Calculated properties

## triclinic C3H3N7O3 (No. 2)
revPBE0 results
computed band gap: 5.1 eV

## monoclinic ordered Mg0.4Cd0.4Zn0.2S (No. 8)
MACE-MPA-0 (machine-learned potential) results
remark: without LO-TO splitting
top optical phonon: 337 cm-1

## hexagonal GaFeO3 (No. 194)
DFT (PBEsol) results
energy of formation: -1.5 eV/atom

## tetragonal Zn4Cu3Ag (No. 123), -0.75% uniaxial strain along [001]
DFT (PBEsol) results
density of states within about 0.2 eV of the Fermi level: 0.242 states/eV per atom

## C4H12I4N2 (P-1), at 1.5 GPa
DD-r2SCANH results
computed band gap: 3.4 eV

## cubic NbO (No. 221), +0.75% uniaxial strain along [111]
DFT (PBEsol) results
density of states within about 0.2 eV of the Fermi level: 0.377 states/eV per atom
energy relative to the unstrained cell: 0.611 meV/atom
uniaxial stress, positive in tension: 2.238 GPa

## cubic AlCo2Si (No. 225), spins alternating (001) planes
rVV10 results
volume: 11 Å³/atom

## tetragonal ordered K0.5Li0.5Sn2Cl5 (No. 97)
HSE06@PBE results
computed smallest direct gap: 3.746 eV

## monoclinic Pd5Pt2Fe2 (No. 12), spins alternating (010) planes
OFR2 results
remark: doubtful: it includes the strain energy of another functional's geometry
energy relative to the ferromagnetic start: 59.75 meV per Fe atom

## cubic SnSTe (No. 216), on the lattice of ReSTe
HSE06 hybrid DFT results
density of states within about 0.4 eV of the Fermi level: 0.224 states/eV per atom

## monoclinic SnLa4SbTe2 (No. 10)
DFT-LDA results
remark: doubtful: it includes the strain energy of another functional's geometry
energy of formation: -1.3 eV/atom

## trigonal Sn3Pb3S4Se2 (No. 156)
HSE06 hybrid DFT results
energy of formation: -0.5 eV/atom

## orthorhombic NiLa2Sb (No. 62)
r2SCAN meta-GGA results
lattice constant a: 8.273 Å
lattice constant b: 4.591 Å
lattice constant c: 11.74 Å
density: 6.825 g/cm³
mean distance to the nearest neighbour: 2.722 Å
experiment: a = 8.256, b = 4.522, c = 11.955 Å (powder and single-crystal X-ray diffraction, on the paper's own axes)

## In2BN2Sb (P3m1)
r2SCAN+rVV10 results
volume: 17 Å³/atom

## trigonal PtFeSe (No. 164)
HSE06+D3(BJ) results
remark: doubtful: it includes the strain energy of another functional's geometry
energy of formation: -0.1 eV/atom

## Ba2SnGeO6 (P4/mmm), +2.4% biaxial strain in the (001) plane
rSCAN results
energy relative to the unstrained cell: 13.69 meV/atom
mean in-plane stress, positive in tension: 6.958 GPa

## orthorhombic C7H13Cl2N (No. 19), at 1 GPa
HSE06+D3(BJ) results
remark: doubtful: the cell isn't fully relaxed
computed band gap: 6.5 eV

## orthorhombic Cu3Co2Rh2Ir (No. 69)
MACE-MPA-0 (machine-learned potential) results
shear modulus (Hill average): 79.80 GPa
Young's modulus (Hill average): 210.5 GPa
Poisson's ratio (Hill average): 0.319
longitudinal speed of sound in a polycrystal: 5.118 km/s
transverse speed of sound in a polycrystal: 2.639 km/s
elastic Debye temperature: 376.1 K

## trigonal CrNaTe2 (No. 164)
DFT-LDA results
net moment: 0.8 μB/atom
experiment: saturation moment per atom 0.65 μB (single crystal, in a saturating field, 2 K, SQUID magnetometry)

## Zr3Pt4Sb2As2 (I-42m)
B1WC results
computed smallest direct gap: 1.611 eV

## pseudowollastonite-type SrSiO3, -1.2% uniaxial strain along [010]
r2SCAN meta-GGA results
volume: 15 Å³/atom
experiment: unstrained SrSiO3 (C2/c): volume 14.87 Å³/atom (293 K, diffraction)

## orthorhombic Al4CuMn3 (No. 47), -2.4% biaxial strain in the (001) plane
MS-B86bl results
density of states within about 0.2 eV of the Fermi level: 0.646 states/eV per atom
spin polarisation near the Fermi level: -34.81 %
largest spin moment on one atom: 2.084 μB

## WPd8 (I4/mmm)
GFN1-xTB (tight binding) results
lowest optical phonon at the zone centre (negative if imaginary): 73.76 cm⁻¹

## Sc3BiN (Pm-3m)
MN15-L results
density of states within about 0.2 eV of the Fermi level: 0.785 states/eV per atom

## Y2ZnIn (Amm2)
MS2 results
remark: doubtful: it includes the strain energy of another functional's geometry
energy relative to the P4/mmm structure: 46.03 meV/atom

## rhombohedral ZrPbO3 (No. 167), +1.5% shear strain between [1-100] and [0001]
HSE06+BSE results
median energy of the optical transitions: 5.952 eV

## tetragonal CuSc2Hf (No. 123)
HSE06 hybrid DFT results
remark: doubtful
mean Fermi velocity: 3.616 10⁵ m/s

## monoclinic Cu2Ni3Co3Nb4 (No. 6), +1.6% biaxial strain in the (001) plane
PET-MAD-S 1.6 (machine-learned potential) results
energy relative to the unstrained cell: 6.770 meV/atom
mean in-plane stress, positive in tension: 5.279 GPa

## cubic YAgPo2 (No. 227)
r2SCAN meta-GGA results
density: 8.092 g/cm³
mean distance to the nearest neighbour: 3.146 Å
lattice constant a: 12.64 Å

## hexagonal Al2ZnB6 (No. 191)
r2SCAN meta-GGA results
bulk modulus: 195 GPa

## tetragonal AlNaSiSe4 (No. 82), on the lattice of NaAlSiS4
HSE06+BSE results
binding energy of the lowest direct exciton: 0.404 eV
energy of the lowest bright exciton: 3.776 eV
refractive index at 589 nm with excitons: 2.632

## monoclinic Al8N4AsP3 (No. 8)
r2SCAN meta-GGA results
computed band gap: 0.4 eV